With DFT (PBEsol), we obtain for trigonal TaTiC in P3m1 a calculated E_gap of 0.0 eV.
With GW (G₀W₀@PBE), we obtain for α-KHF2 in I4/mcm a calculated E_gap of 11.2 eV.
Calculations on antifluorite Li2S in Fm-3m with GW (G₀W₀@PBE) yield a calculated E_gap of 5.0 eV.
In the lab, unstrained C (diamond, Fd-3m) shows a band gap of 5.4 eV (300 K). With GW (G₀W₀@PBE), we obtain for diamond (C) (under biaxial strain of +0.8% in the (001) plane) a calculated E_gap of 5.2 eV.
With DFT (PBEsol), we obtain for tetragonal SrPd2Si2 in I4/mmm (at the lattice parameters of SrAg2Si2) a calculated E_gap of 0.0 eV.
Calculations on TiAl3-type TaGa3 (under biaxial strain of +2.4% in the (001) plane) with r2SCAN meta-GGA yield a calculated E_gap of 0.0 eV.
As measured, unstrained InP (sphalerite, F-43m) has a band gap of 1.3 eV. Calculations on zinc-blende InP in F-43m (under biaxial strain of -0.5% in the (001) plane) with GLLB-SC yield a calculated E_gap of 1.5 eV.
With HSE06 hybrid DFT, we obtain for rhombohedral ordered YSc0.5Ga0.5N2 in R-3m a calculated E_gap of 1.6 eV.
As measured, unstrained AlAs (F-43m) has a band gap of 2.16 eV. With GW (G₀W₀@PBE), we obtain for zinc-blende AlAs in F-43m (-1% uniaxial strain along [001]) a calculated E_gap of 1.9 eV.
In the lab, TaP (I41md) shows a band gap of 0 eV (metallic, no gap). Calculations on hexagonal TaP in P-6m2 with rev-vdW-DF2 yield a calculated E_gap of 0.0 eV.
With DFT (PBEsol), we obtain for SrAl2Si2 in P-3m1 a calculated E_gap of 0.0 eV.
With GW (G₀W₀@PBEsol), we obtain for rock-salt BaTe in Fm-3m a calculated E_gap of 2.4 eV.